First-principles data

formula, space group, theory, volume [Å³ per atom], lab value
B20 cobalt monosilicide, -, "MACE-MPA-0 (a learned potential that was trained on PBE), at its own relaxed structure and not DFT's", 10.7, -
chalcopyrite AgGaS2, I-42d, r2SCAN-L, 21.7, volume 21.15 Å³/atom (diffraction)
C14 YOs2, -, HSE06, 17.7, -
Cs2AgVS4, Fddd, LDA, 28.0, volume 30.87 Å³/atom (diffraction)
rhodochrosite (MnCO3), R-3c, HSE06, 10.4, "volume 10.29 Å³/atom (295 K, diffraction)"
PrPt, Pnma, rev-vdW-DF2, 24.3, -
molybdenum(III) bromide (MoBr3), Pmmn, MS2, 32.4, "volume 28.70 Å³/atom (298 K, diffraction)"
lithium magnesium orthophosphate (LiMgPO4), Pnma, LDA, 9.6, volume 10.05 Å³/atom (diffraction)